| Crystal | Space group | Case | Theory | Remark | Result | experiment |
|---|---|---|---|---|---|---|
| rhombohedral LaBO3 (lanthanum borate) | R-3c | - | r²SCAN+rVV10 | - | volume 13.9 Å³/atom | LaBO3 (Pnma): volume 12.39 Å³/atom (296 K, diffraction) |
| KPaO3 | Pm-3m | - | DFT (r2SCAN) | - | volume 16.5 Å³/atom | - |
| crystal of SnS with lithium doping of 10^20.2 per cm³, thermally annealed at 275 °C following 600 °C growth at anion share 1 under hydrogen at 10^−2.5 bar | - | - | HSE (33% exact exchange) | hydrogen from H2 or its compound with the anion, whichever gives it the lower chemical potential | acceptor ionization energy 0.00139 eV | - |
| hexagonal ZnAl2Rh2O7 | P6_3mc | - | DFT (r2SCAN) | - | shear elastic modulus 90 GPa; tensile modulus 238 GPa | - |
| (001) tetragonal Ir3ZnB2 surface | I-4m2 | - | RPBE | on the first side of (001), nearest to Ir and Zn | RPBE energy of CH4 fragments coadsorbed on neighboring sites 0.60 eV | - |
| monoclinic AlTe2 | C2/m | - | optB88-vdW | - | volume 32.4 Å³/atom | - |
| tetragonal SrN2 (strontium diazenide) | I4/mmm | - | r²SCAN, with faces that a learned potential relaxed and DFT didn't | - | formation energy of a 5 nm nanoparticle from MLIP-relaxed slabs (no DFT relaxation) -0.564 eV per atom | - |
| orthorhombic YTaON2 | Ama2 | - | TASK | - | calculated offset of the lowest direct gap above the band gap from the TASK meta-GGA 0.63 eV | - |
| tetragonal ZrGa2Al | I-4m2 | - | DFT (r2SCAN) | - | volume 17.3 Å³/atom | - |
| silicon doped with 2×10¹³ cm⁻³ of gallium at a strain of −0.6% | - | - | VASP (PBEsol) | the next with an even envelope | level spacing ΔE (ground to next level) 15.4 meV | - |
| orthorhombic Rb4Li2BiSb | Pmma | - | HSE06+D3 | - | magnetization M 0.00 μB/atom | - |
| orthorhombic LiCaBi | Pnma | - | DFT (r2SCAN) | - | volume 26.0 Å³/atom | - |
| orthorhombic SrGa2S4 (strontium thiogallate) | Cccm | - | hybrid DFT (HSE06) | - | calculated band gap 3.86 eV | SrGa2S4 (orthorhombic, Fddd): band gap 4.4 eV |
| 4H-SiC with aluminum doping of 10^18.85 cm⁻³ for a growth temperature of 1900 °C and an anion share of 1 | - | - | VASP (PBEsol with hybrid band edges) | in holes, at the solubility limit | log10 doping limit (cm⁻³) 17.52 | - |
| trigonal NiZr2S4 | P-3m1 | - | DFT (r2SCAN) | - | magnetization M 0.00 μB/atom | - |
| CaLa3 | Pm-3m | - | DFT (PBE) | - | ΔE_f 0.07 eV per atom | - |
| SnIBr | Pnma | - | DFT (r2SCAN) | - | volume 36.8 Å³/atom | - |
| SiO2: α-quartz with 1 B, 1 Na and 1 H added, and 1 O removed, in charge state +2, structure d99497 | - | - | Our DFT code (PBEsol) | - | energy relative to the starting structure -3.07 eV | - |
| Sr3BN3 | P63/m | - | the study of doping limits (r²SCAN, against HSE06's band edges) | - | p-type pinning energy relative to the VBM 0.76 eV; upper limit of the Fermi level under n-type doping, measured down from the CBM -0.89 eV | - |
| orthorhombic LaMgSi | Pnma | - | DFT (r2SCAN) | - | calculated band gap 0.00 eV | - |
| monoclinic Sr2BiF | P2_1/c | - | DFT (r2SCAN) | - | density 5.35 g/cm^3; energy relative to competing phases 17 meV atom⁻¹; cohesion energy 3.98 eV per atom | - |
| (130) orthorhombic BaNiSi2 surface | Cmcm | non-spin-polarized | DFT (r2SCAN) | - | E_vac − E_F 3.26 eV | - |
| trigonal Ba2PtAg | P-3m1 | - | DFT (r2SCAN) | - | magnetization M 0.00 μB/atom | - |
| rhombohedral NpAs (neptunium arsenide) | R-3m | - | DFT (r2SCAN) | - | volume 26.4 Å³/atom | NpAs (Fm-3m): volume 24.67 Å³/atom (diffraction) |